DFT results

optB88-vdW predicts that Mo4S7Se in P3m1 ((0001) plane strained biaxially by -0.5%) has an average electron effective mass of 0.62 m_0.
r²SCAN+D3(BJ) predicts that W2SSe3 in C2/m (+1% biaxial strain in the (100) plane) has a total energy per atom referenced to zero strain of 3.000 meV/atom and a direction-averaged in-plane stress σip (positive for tension) of 2.466 GPa.
r2SCAN gives ferroselite (FeSe2) ((010) plane strained biaxially by +2%) a calculated direct band gap of 1.296 eV.
LDA gives GaAlP2 in P3m1 a volume of 19.8 Å^3/atom.
MACE-MPA-0 (machine-learned potential) gives CoAl in Pm-3m (in the unit cell of RuAl) a polycrystalline longitudinal sound velocity of 5.477 km s⁻¹, a transverse wave speed cT in a polycrystalline solid of 3.507 km s⁻¹ and an elastic Debye temperature θD of 480.2 K. In experiments on unstrained CoAl (Pm-3m), the Debye temperature is 630 K (calorimetric, adiabatic low-temperature calorimetry).
PBEsol predicts that SnSi3O8 in P2/m ((001) plane strained biaxially by -1.6%) has a lattice constant a of 4.241 Å, a lattice parameter b of 2.771 Å, a cell parameter along the c axis of 8.917 Å, a ρ_calc of 5.244 g/cm^3, an average nearest-neighbor distance ⟨dNN⟩ of 1.809 Å and a smallest first-neighbour distance of silicon of 1.783 Å.
HSE06@PBE predicts that Si2GeN4 in P21/m has a calculated VBM–CBM gap of 5.21 eV.
MACE-MPA-0 (machine-learned potential) gives Ir7GeSi in P3m1 an elastic stiffness constant C44 of 59.42 GPa.